Computed values

Compound; Space group; Case; Theory; Result; measured
Cs2Fe2HfO11P2; R32, rhombohedral; -; r2SCAN+U; "ρ 4.45 g cm⁻³; energy above the convex hull of competing phases 46 meV atom⁻¹"; -
SiSe; C2/m, monoclinic; -; r2SCAN+rVV10; total magnetic moment per atom 0.00 μ_B/atom; -
BaIn2ZrN4; I-42m; -; r2SCAN; "ρ 6.24 g cm⁻³; cohesive energy of the solid 4.58 eV per atom"; -
CuS; R-3m, rhombohedral; -; r2SCAN+rVV10; volume 16.6 A^3/atom; CuS (P63/mmc): volume 16.97 Å³/atom (diffraction)
Ba2CaRuSb3; Cmce; -; r2SCAN; calculated Eg (direct) 0.24 eV; -
TeClF3; P4_1, tetragonal; -; HSE06; calculated band gap 5.19 eV; -
In2SiTe5; P-3m1, trigonal; -; r2SCAN+rVV10; total magnetic moment per atom 0.00 μ_B/atom; -
TiHfSrBaO6; F-43m, cubic; -; HSEsol; E_f -3.45 eV per atom; -
AlScPdTe5; C2/m, monoclinic; spin-unpolarized; r2SCAN+rVV10; "ρ 5.86 g cm⁻³; cohesive energy of the solid 3.79 eV per atom; N(EF) 0.108 per eV per atom"; -
Zr3HfO; P1, triclinic; -; a learned potential, at 300 K with vibrations, on a structure that the potential relaxed and DFT didn't; vibrationally corrected equilibrium volume at 300 K (machine learning interatomic potential) 18.81 A^3/atom; -
AgLuCaTe3; R3m, rhombohedral; -; r2SCAN+rVV10; volume 30.9 A^3/atom; -
IrGa2O6; P312, trigonal; -; r2SCAN; calculated Eg (direct) 0.08 eV; -